DFT results

antifluorite Li2S in Fm-3m, (111) surface, 16.5 Å film
functional: DFT (PBEsol)
calculated E_gap: 3.43 eV

Mn2ZnS3 in Immm, (001) surface plane, 16.0-Å-thick slab
functional: DFT (PBEsol)
remark: not the ground state
mean density of states in a window of roughly ±0.2 eV centred on EF: 0.439 states/eV per atom
electron spin polarization in an energy window around EF: -16.55 %
maximum site-projected spin moment: 3.905 μB

ordered Cs0.5Rb0.5CuO2 in Amm2, (010) surface plane, 5.1-Å-thick slab
functional: rSCAN
electron affinity (EA): 1.97 eV

ordered AlP0.5As0.5 in P-4m2, N replacing P, 1/8 substitution
functional: LAK
remark: doubtful: it includes the strain energy of another functional's geometry
energy of substitution: 0.30 eV

Ru in Fm-3m, (001) surface, 3.8 Å film
functional: DFT (PBE)
calculated E_gap: 0.00 eV
experiment: bulk Ru (P63/mmc): band gap = 0 eV (a metal, no gap)

ordered InP0.5As0.5 in P3m1, (11-20) surface plane, 8.6-Å-thick slab
functional: DFT (PBE)
VBM depth below vacuum: 5.23 eV

tungsten telluride, two-dimensional crystal
functional: HSE06 hybrid DFT
electron affinity (EA): 3.30 eV

manganosite (manganese monoxide), (110) surface plane, 9.4-Å-thick slab
functional: PW91
remark: not the ground state
net spin moment: 2.36 μB per atom

PbF2 in P212121, (001) surface, 8.0 Å film
functional: HSEsol
VBM depth below vacuum: 7.43 eV

magnesium arsenide in P42/nmc, neutral vacant Mg site (site 3 of 3), Mg-rich limit, 40-atom supercell
functional: PBE+D3
remark: doubtful: it includes the strain energy of another functional's geometry
energy of formation: 3.34 eV

TiMoSi4 in F222
functional: RPBE
mean density of states in a window of roughly ±0.2 eV centred on EF: 0.358 states/eV per atom

Na3AgIn2 in Fd-3m, Au replacing Ag, 1/4 substitution
functional: DFT (PBEsol)
mean density of states in a window of roughly ±0.4 eV centred on EF: 0.343 states/eV per atom

ScGaYAlN4 in Pm
functional: PET-OMat-S (machine-learned potential)
cell volume per atom: 13.6 Å³ per atom

corundum vanadium(III) oxide in R-3c
functional: RPBE
remark: doubtful
mean density of states in a window of roughly ±0.2 eV centred on EF: 0.259 states/eV per atom
electron spin polarization in an energy window around EF: 34.90 %

zinc-blende ZnS in F-43m, (110) surface, 3.9 Å film
functional: LAK
remark: doubtful: it includes the strain energy of another functional's geometry
surface energy: 0.46 J m⁻²

Cs2PbGeCl6 in Fm-3m
functional: DFT (PBEsol)
E_form: -1.48 eV atom⁻¹

LiCoAs in P4/nmm, neutral As antisite on the Co site, periodic cell with 24 atoms
functional: DFT (PBEsol)
mean density of states in a window of roughly ±0.4 eV centred on EF: 0.585 states/eV per atom

ordered Sc0.8In0.2N in I4/m, (001) surface plane, 4.5-Å-thick slab
functional: DFT-LDA
electron affinity (EA): 2.90 eV

Al2BAs3 in P3m1, neutral Al vacancy (site 2 of 2), 24-atom cell, from the pure elements
functional: revPBE
remark: doubtful: it includes the strain energy of another functional's geometry
energy of formation: 2.34 eV

RuNiGaAl in P4mm, (110) surface plane, 8.4-Å-thick slab
functional: DFT (PBE)
work function Φ: 4.77 eV

ordered Sn0.5Si0.5O2 in C2221, (110) surface plane, 10.2-Å-thick slab
functional: HSE06@PBE
calculated E_gap: 4.24 eV

FePt in R-3m, (11-20) surface, 5.4 Å film
functional: MEAM (force field)
surface energy: 2.63 J m⁻²

ordered B2CTe0.75Se0.25, two-dimensional crystal
functional: DFT (PBEsol)
remark: doubtful
mean density of states in a window of roughly ±0.4 eV centred on EF: 0.219 states/eV per atom

TaNbO5 in Pmm2, neutral Nb-on-Ta antisite, 28-atom cell, from the pure elements
functional: DFT (PBEsol)
remark: doubtful: it includes the strain energy of another functional's geometry
energy of formation: 0.72 eV